compound & space group & system & measured & method & remark & result \\
\hline
FeAu4 & I4/mmm & - & - & DFT-r2SCAN & - & lattice constant a 2.874 Å; lattice constant c 20.10 Å; density 16.88 g/cm³; mean distance to the nearest neighbour 2.786 Å; shortest distance between two atoms 2.727 Å \\
LaY$_{2}$ScIn$_{4}$ & #166 & - & - & vdW-DF3-opt1 & - & density of states within about 0.2 eV of the Fermi level 0.680 states/eV per atom \\
Ru$_{4}$Co$_{9}$Cu & #156 & - & - & DFT-PBEsol & - & lattice constant a 2.563 Å; lattice constant c 28.03 Å \\
ordered Ta$_{0.5}$Nb$_{0.5}$Mo & #123 & - & - & PET-MAD-S 1.6 (machine-learned potential) & - & energy of formation -0.15 eV/atom \\
La$_{3}$Rh$_{2}$C$_{2}$N$_{3}$ & #139 & neutral missing lanthanum atom (VLa) (13-fold site), relative to the pure elements, supercell of 50 atoms & - & DFT-r2SCAN & - & defect formation energy 3.43 eV \\
LaRh$_{2}$Cu$_{4}$ & #139 & zirconium-on-lanthanum substitution (ZrLa), on 1 of 4 sublattice sites & - & DFT-r2SCAN & - & lattice constant a 6.343 Å; lattice constant c 5.153 Å; mean distance from the doped site to its 20 nearest neighbours 3.110 Å; change in volume per atom -2.217 % \\
PbCd$_{4}$Te$_{5}$ & #44 & (100) facet, 6.9 Å slab & - & DFT-r2SCAN & - & computed band gap 1.50 eV \\
Co$_{2}$Al$_{3}$ & #166 & (10$\bar{1}$1) facet, 4.7 Å slab & - & DFT-HSE06 & - & density of states within about 0.2 eV of the Fermi level 0.210 states/eV per atom; largest spin moment on one atom 1.980 μB \\
Cd3STe2 & P1 & As substituting for Te (site 1 of 4), 1 in 8 & - & DFT-PBEsol & - & computed gap between filled and empty levels 0.000 eV \\
Ta$_{2}$NbWSi$_{8}$ & #10 & - & - & DFT-PBEsol & - & density of states within about 0.4 eV of the Fermi level 0.243 states/eV per atom \\
copper(II) oxide & #225 & - & CuO (C2/c): volume 9.85 Å³/atom (diffraction) & MACE-MPA-0 (machine-learned potential) & - & volume 9.4 Å³/atom \\
Ca$_{2}$Zn$_{3}$Ga$_{4}$Sn & #115 & neutral interstitial carbon atom (C$_\text{i}$), 30 atoms per supercell & - & HSEsol & - & density of states within about 0.4 eV of the Fermi level 0.231 states/eV per atom \\
H$_{4}$Mn$_{2}$P$_{2}$SO$_{9}$ & #1 & two widely spaced dopants & - & GW (G₀W₀@r2SCAN) & not the ground state & computed gap between filled and empty levels 2.654 eV \\
IrPd2Zn5 & I4/mmm & (100) surface, 5.8 Å film & - & DFT-HSE06 & - & work function 4.50 eV \\
HfSiC$_{2}$ & #115 & gallium-on-silicon substitution (GaSi), on 1 of 8 sublattice sites & - & DFT-PBEsol & - & computed gap between filled and empty levels 0.000 eV \\
MnP-type palladium monogermanide & #62 & (110) facet, 9.1 Å slab & - & HISS & doubtful: it includes the strain energy of another functional's geometry & surface energy 1.25 J/m2 \\
Gd2ZrO5 & Cmcm & (001) surface, 16.3 Å film & - & HSEsol & - & net moment 1.75 μB/atom \\
SrLa$_{2}$S$_{2}$F$_{4}$ & #139 & - & - & DFT-HSE06 & - & computed smallest direct gap 2.716 eV \\
NbPtGe & P-6m2 & neutral Pt-on-Ge antisite, 36-atom cell, from the pure elements & - & MS0 & doubtful: it includes the strain energy of another functional's geometry & defect formation energy -1.12 eV \\
ordered Ag$_{3}$In$_{0.25}$Al$_{0.75}$ & #123 & neutral missing silver atom (VAg) (site 2 of 5), relative to the pure elements, supercell of 32 atoms & - & MACE-MPA-0 (machine-learned potential) & - & defect formation energy 0.73 eV \\
RhCo$_{5}$Pt$_{2}$ & #139 & neutral platinum-on-cobalt antisite defect (PtCo) (next to 8 Co and 4 Pt), relative to the pure elements, supercell of 32 atoms & - & MACE-MPA-0 (machine-learned potential) & - & defect formation energy -0.21 eV \\
strontium molybdate & #14 & - & - & DFT (LDA) & - & computed smallest direct gap 4.393 eV \\
Bi$_{6}$TeO$_{12}$ & #148 & zirconium-on-bismuth substitution (ZrBi), on 1 of 12 sublattice sites & - & DFT-HSE06 & - & computed widest gap near the Fermi level 1.454 eV; computed gap between filled and empty levels 1.454 eV; net spin moment of the cell 1 μB; largest spin moment on one atom 0.158 μB \\
Nb$_{4}$TaIr$_{11}$ & #123 & intermediate pair & - & mBEEF & - & density of states within about 0.4 eV of the Fermi level 0.506 states/eV per atom \\